## Ti$_3$MoIr (I4mm, no. 107)
DFT-r2SCAN results
modulus of rigidity: 40 GPa
E: 112 GPa

## Mg$_2$Ti$_7$O$_{15}$ (P2$_1$/m, no. 11)
DFT-r2SCAN results
elongation of the equilibrium morphology: 1.12
equilibrium morphology flatness: 1.05
Wulff area fraction of the main facet family: 41 %
mean specific surface energy of the Wulff polyhedron: 0.923 J/m²
formation energy at a particle size of 5 nm: -3.177 eV/atom
Wadell sphericity of the Wulff polyhedron: 0.88

## Tb$_2$GaTe (Cmcm, no. 63)
DFT-HSE06 results
remark: 4f levels left out
calculated bandgap energy: 0.00 eV

## Zn$_3$N$_2$ (Ia-3, no. 206)
r²SCAN+rVV10 results
modulus of rigidity: 66 GPa
E: 174 GPa

## Cu$_2$MoO$_5$ (C2/m, no. 12), point defect Va$_{\mathrm{O}}^{0}$, O-rich limit
DFT-r2SCAN results
E$_f$: 2.38 eV

## LaAl$_4$ (I4/mmm, no. 139), (103) face
DFT-r2SCAN results
surface formation energy: 0.85 J/m²

## Y$_2$Ni$_2$In (P4/mbm, no. 127)
DFT-r2SCAN results
heat of formation: -0.50 eV/atom

## TlGaSe2 (I4/mcm)
the Wannier-Mott model (on r²SCAN's masses and permittivity) results
remark: by the Wannier-Mott model
calculated excitonic binding energy entering the optical bandgap: 0.04 eV

## NaBa$_3$IrO$_6$ (R-3c, no. 167)
DFT-r2SCAN results
volume per atom: 16.1 Å3/atom
measured: volume = 16.02 Å³/atom (diffraction)

## BiO2 (C2/c)
DFT-r2SCAN results
energy separation to the next band at the valence band maximum: 0.56 eV

## Ba$_2$MnO$_3$ (C2/c, no. 15), (11-1) face
DFT-r2SCAN results
surface formation energy: 0.75 J/m²

## rhombohedral BiFeO3 (R3c)
r²SCAN+rVV10 results
modulus of rigidity: 43 GPa
E: 116 GPa

## NiSi$_{15}$(CN$_2$)$_8$N$_{16}$ (P1, no. 1)
DFT-r2SCAN results
heat of formation: -0.66 eV/atom

## yuanjiangite (AuSn), (21-30) face
RPBE results
surface formation energy: 0.43 J/m²

## Ta$_4$NbRe$_3$ (Pmmm, no. 47)
DFT-r2SCAN results
ρ: 17.25 g/cc
energy relative to the most stable decomposition products: 24 meV atom⁻¹
cohesive energy of the solid: 8.01 eV/atom
DOS at the Fermi level: 0.38 per eV per atom

## LiH$_2$SeI (P2$_1$, no. 4)
r²SCAN+D4 results
volume per atom: 23.8 Å3/atom

## Ag16InAl15Se8S24 (P1)
r²SCANh results
volume per atom: 22.2 Å3/atom

## CoNi$_2$ (Immm, no. 71), point defect Mg$_{\mathrm{i}}$
DFT-r2SCAN results
remark: with one Co atom pushed out of its site, with the framework broken
binding energy for single-Mg insertion: -4.39 eV

## Ba3ZnIn (Cmcm)
r²SCAN+rVV10 results
net spin moment: 0.00 μB/atom

## Th2Cu (I4/mcm)
r²SCAN+rVV10 results
modulus of rigidity: 33 GPa
E: 86 GPa

## K$_2$MoF$_5$ (Pnma, no. 62)
DFT-HSE06 results
calculated bandgap energy: 4.51 eV

## LaPd$_2$Sb$_2$ (P4/nmm, no. 129), (112) face
DFT-r2SCAN results
electron work function: 4.12 eV

## Ca$_2$RuZn$_3$ (R-3m, no. 166), (10-11) face
DFT-r2SCAN results
surface formation energy: 0.89 J/m²

## SrO$_2$ (I4/mmm, no. 139)
r²SCAN+rVV10 results
net spin moment: 0.00 μB/atom

## KPr$_2$AgS$_4$ (Cmcm, no. 63)
r²SCAN+rVV10 results
heat of formation: -1.83 eV/atom

## Fe2Co2Al (R-3m), (01-15) surface
DFT-r2SCAN results
electron work function: 4.75 eV

## Zn$_2$TaN$_3$ (Cmc2$_1$, no. 36), point defect S$_{\mathrm{i}}$
r²SCAN, against HSE06's band edges results
defect donor level below the conduction band edge: 2.23 eV
acceptor charge transition level referenced to the VBM: 2.76 eV
energy separation between the deepest defect level and the nearest band edge: 1.27 eV

## Zr$_5$N$_6$ (C2/m, no. 12), point defect Zn$_{\mathrm{i}}$
DFT-r2SCAN results
remark: with one Zr atom pushed out of its site, with the framework broken
binding energy for single-Zn insertion: 0.13 eV

## Ga2GeO5 (Cmcm)
DFT-HSE06 results
calculated smallest direct gap: 4.79 eV
calculated E$_{gap}$ with SO coupling: 4.57 eV
ρ: 5.68 g/cc
energy relative to the most stable decomposition products: 51 meV atom⁻¹
measured: Ga2GeO5 (Pnnm): density = 4.98 g/cm³

## NpNi$_4$Pt (F-43m, no. 216), (211) face
DFT-r2SCAN results
surface formation energy: 2.00 J/m²

## CdGa$_4$Sb$_4$Se (Cm, no. 8)
DFT-HSE06 results
heat of formation: -0.33 eV/atom

## stannite Cu$_2$HgGeS$_4$ (I-42m, no. 121), (001) face
RPBE results
remark: relaxed again to a volume 9% larger than its try's
DFT-RPBE OH adsorption energy: 1.41 eV
DFT-RPBE OOH adsorption energy: 4.43 eV
E$_{ads}$(OH) − E$_{ads}$(OOH) (RPBE): -3.022 eV